Simulation summary

Task: estimate the OFR2 result for WRuCoNi (Pmmm).
Answer: calculated band-gap energy 0.0 eV

Task: estimate the hybrid DFT (HSE06) result for AlS (Pnnm).
Answer: calculated band-gap energy 2.6 eV

In experiments on unstrained CaF2 (Fm-3m), the band gap is 12.0 eV (approximate value).
Q: What does DFT (LDA) give for the calcium fluoride CaF2 (Fm-3m) (-2% strain applied along the [110] axis)?
A: The calculated band-gap energy is 7.0 eV.

Q: What does DFT (PBEsol) give for the lutetium cobalt iridium germanide LuCoIrGe2 (I-4m2) (ε_biax = +1.5% in the (001) plane)?
A: The calculated band-gap energy is 0.0 eV.

Task: estimate the hybrid DFT (HSE06) result for the hafnium telluride Hf3Te (Pm-3m).
Answer: calculated band-gap energy 0.0 eV

Q: What does DFT (PBEsol) give for Mn2PtGe (P4/mmm) (-2.4% uniaxial strain along [100])?
A: The calculated band-gap energy is 0.0 eV.

Q: What does DFT (r2SCAN) give for intermetallic Zr6WPt (I4/mmm) (at a pressure of 3 GPa)?
A: The calculated band-gap energy is 0.0 eV.

Q: What does hybrid DFT (HSE06) give for K2Cs2SSe (P4mm)?
A: The calculated band-gap energy is 2.6 eV.

Task: estimate the TM result for the aluminum indium phosphide Al2InP3 (P6322).
Answer: calculated band-gap energy 0.0 eV

Q: What does rMS-RPBEl give for half-Heusler TiPtGe (F-43m)?
A: The calculated band-gap energy is 1.1 eV.

Task: estimate the HISS result for intermetallic NbPt3 (Pm-3m).
Answer: calculated band-gap energy 0.0 eV

Q: What does PBEsol+D3 give for Ba2SeTe (R-3m)?
A: The calculated band-gap energy is 1.8 eV.

Task: estimate the HISS result for Cd2HgSeTeS (C2).
Answer: calculated band-gap energy 1.4 eV

Q: What does HISS give for intermetallic LaScNi2Sn2 (P-3m1) (+0.75% shear, axes [11-20] and [0001])?
A: The calculated band-gap energy is 0.0 eV.

Q: What does hybrid DFT (HSE06) give for intermetallic VIrCo (P63/mmc)?
A: The calculated band-gap energy is 0.0 eV.

Task: estimate the hybrid DFT (HSE06) result for AgInSeTe (I212121).
Answer: calculated band-gap energy 0.9 eV

Q: What does LC-ωPBE give for BaSr2CaTe4 (Cmmm)?
A: The calculated band-gap energy is 6.6 eV.

Task: estimate the hybrid DFT (HSE06) result for RbAsCl3F (P1).
Answer: calculated band-gap energy 4.7 eV

As measured, Ar (solid, Fm-3m) at ambient pressure has a band gap of 14.17 eV (Wannier exciton series limit, exciton absorption spectra).
Task: estimate the r2SCAN+SOC result for Ar (P63/mmc) (at a pressure of 3 GPa).
Answer: calculated band-gap energy 9.9 eV

Q: What does DD-r2SCANH give for ZrTiSe3S3 (Pm)?
A: The calculated band-gap energy is 1.3 eV.

Task: estimate the hybrid DFT (HSE06) result for Al2BAs3 (Imm2) (ε_biax = +0.5% in the (100) plane).
Answer: calculated band-gap energy 1.4 eV

Task: estimate the OFR2 result for intermetallic VCo2Zn (P4/mmm).
Answer: calculated band-gap energy 0.0 eV

Q: What does revPBE0 give for Tl2TeCl2Br4 (I4/m)?
A: The calculated band-gap energy is 3.9 eV.

Task: estimate the DFT (r2SCAN) result for Li2Ca2Br3Cl3 (P1).
Answer: calculated band-gap energy 5.6 eV

Task: estimate the DFT (LDA) result for Al3PAs2 (P63mc).
Answer: calculated band-gap energy 1.5 eV

Q: What does SCAN+rVV10 give for Na2TeO4 (I4/mmm) (remark: doubtful: the cell isn't fully relaxed)?
A: The calculated band-gap energy is 1.8 eV.

As measured, unstrained AgAlO2 (3-layer polytype, R-3m) has a band gap of 3.2 eV (powder, diffuse reflectance).
Task: estimate the DD-RSH-CAM result for delafossite AgAlO2 (R-3m) (-1% biaxial strain in the (0001) plane).
Answer: calculated band-gap energy 3.4 eV

Task: estimate the DD-RSH-CAM result for Ba2CN2Br2 (C2/m).
Answer: calculated band-gap energy 6.4 eV

Task: estimate the DFT (PBEsol) result for the scandium indium nitride ScInN2 (P4/nmm).
Answer: calculated band-gap energy 0.4 eV

Task: estimate the hybrid DFT (HSE06) result for intermetallic YSc2Rh3 (P4/mmm).
Answer: calculated band-gap energy 0.0 eV

As measured, GaP (wurtzite, P63mc) has a band gap of 2.13 eV (nanostructure, 4 K).
Q: What does evGW0@PBEsol give for 2H-GaP?
A: The calculated band-gap energy is 2.3 eV.

In the lab, unstrained LaZnPO (phase not stated) shows an optical gap of 1.7 eV (direct allowed; weak absorption tail below 3 eV, assigned with bulk data and calculations, optical absorption).
Q: What does hybrid DFT (HSE06) give for LaZnPO (R-3m) (on the lattice of YZnPO)?
A: The calculated band-gap energy is 2.0 eV.